Simulation summary

compound & symmetry & method & volume [Å³/atom] & lab value \\
\hline
TbTeBr & Pmmn & rev-vdW-DF2 & 34.7 & - \\
Ca2ZnP2 & Cmc21 & r2SCAN+rVV10 & 21.7 & - \\
Mg$_{3}$BO$_{3}$F$_{3}$ & P6$_{3}$/m & r2SCAN+rVV10 & 10.3 & volume = 10.41 Å³/atom (diffraction) \\
Sn$_{6}$PdSr$_{2}$ & Cmce & r²SCAN & 28.6 & - \\
In$_{16}$As$_{15}$N & I$\bar{4}$3m & r2SCAN+rVV10 & 27.1 & - \\
La2SI2 & R-3m & r2SCAN+rVV10 & 34.0 & - \\
CsNdZnTe3 & Cmcm & r2SCAN+rVV10 & 37.1 & volume = 36.83 Å³/atom (153 K, diffraction) \\
WNb$_{4}$Se$_{10}$ & Cmcm & r2SCAN+rVV10 & 21.8 & - \\
MgHg3S4 & P-43m & r²SCAN & 25.1 & - \\
TiCs$_{2}$As$_{2}$O$_{8}$ & Pnma & r²SCAN & 19.9 & - \\
Cd$_{2}$MgTe$_{3}$ & Cc & rev-vdW-DF2 & 34.8 & - \\
CaAsP$_{2}$ & P$\bar{1}$ & HSE & 21.2 & - \\
Ni$_{5}$AsSe$_{2}$ & I4/mmm & r2SCAN+rVV10 & 14.4 & - \\
In$_{7}$Te$_{10}$ & R32 & r2SCAN+rVV10 & 36.3 & volume = 35.52 Å³/atom (diffraction) \\
ZnCo$_{4}$Ti$_{3}$ & R$\bar{3}$m & r²SCAN & 12.7 & - \\
HfTeSe4 & P2/m & r2SCAN+rVV10 & 26.8 & - \\
Dy$_{4}$Se$_{7}$ & P$\bar{4}$m2 & r²SCAN & 23.9 & - \\
Gd3YTa12O36 & Cm & r²SCAN & 12.5 & - \\
OsRe & P$\bar{6}$m2 & r²SCAN & 14.3 & - \\
Hg$_{3}$Mg$_{8}$CaSe$_{12}$ & P1 & HSEsol & 27.1 & - \\
Ti5TaN6 & C2/m & r²SCAN & 9.7 & - \\
clinopyroxene zinc metasilicate & C2/c & r2SCAN+rVV10 & 10.9 & volume = 11.05 Å³/atom (diffraction) \\
AlB2-type tantalum diboride & - & r2SCAN+rVV10 & 9.1 & volume = 8.98 Å³/atom (diffraction) \\
SnHf$_{4}$N$_{3}$ & P6$_{3}$/mmc & r²SCAN & 14.1 & - \\
schafarzikite-type MgSb$_{2}$O$_{4}$ & - & r²SCAN & 15.4 & - \\
Rh$_{2}$Mg$_{3}$Y$_{4}$ & P2/m & r²SCAN & 24.9 & - \\
VTi$_{2}$C$_{3}$ & Pnma & r²SCAN & 9.7 & - \\
BiAg$_{3}$Se$_{4}$ & C2/m & r²SCAN & 23.2 & - \\
Bi4Sb2S9 & C2/c & r2SCAN+rVV10 & 27.7 & - \\
SnPd$_{8}$Ca$_{7}$Te$_{8}$O$_{48}$ & P$\bar{1}$ & r2SCANh & 12.6 & - \\
BiSbTeSe$_{2}$ & R3m & rev-vdW-DF2 & 29.9 & - \\
LaMn2PN & Cmcm & r²SCAN & 15.6 & - \\